Crystal	Space group	Case	Method	Remark	net magnetization [μB/atom]	expt.
CsK2RhO2	I4/mmm	+2% biaxial strain in the (001) plane	PBEsol	-	0.3	-
Cr4AlN3	P63/mmc	-	PBEsol	-	0.8	-
NbV2Se4Te2	P3m1	antiferromagnetic order between adjacent (11-20) planes	rev-vdW-DF2	-	0.0	-
Nb2Ti3N5	P-6m2	-	PBEsol	-	0.1	-
AgErS2	R-3m	-	PBEsol	-	0.7	-
Zr2FeIn3	P63/mmc	with the lattice vectors of Zr2FeAl3	LDA+SOC	-	0.0	-
MnCo3Al2	P-3m1	-	PBEsol	-	0.7	-
HfZr3Co4Ni4In4	P-43m	-	HSE06	-	0.5	-
Rh4Fe	R-3m	-	TASK	doubtful: the run may have ended in a false, metastable or unconverged electronic or spin state	0.7	-
MnFePt2Ni4	P-4m2	-	PBEsol	-	1.0	-
CuMnGaS3	P1	↑↑↓↓	PBEsol	-	0.0	-
Hf4VS8Te2	P3m1	-	r2SCAN+rVV10	-	0.1	-
Sr2RuAlSe6	Fm-3m	-	LDA	-	0.1	-
LaCrCl2F4	I4/mmm	+1% equibiaxial strain in (001)	r2SCAN+rVV10	-	0.4	-
Co2MnGa	P4/mmm	P4/mmm ordering, 33% unlike pairs	r2SCAN	-	1.3	Co2MnGa (L21 full Heusler (Cu2MnAl type), Fm-3m): saturation moment per atom 1.012 μB (magnetometry)
Cu4Fe3Ni	P-4m2	-	r2SCAN	-	1.1	-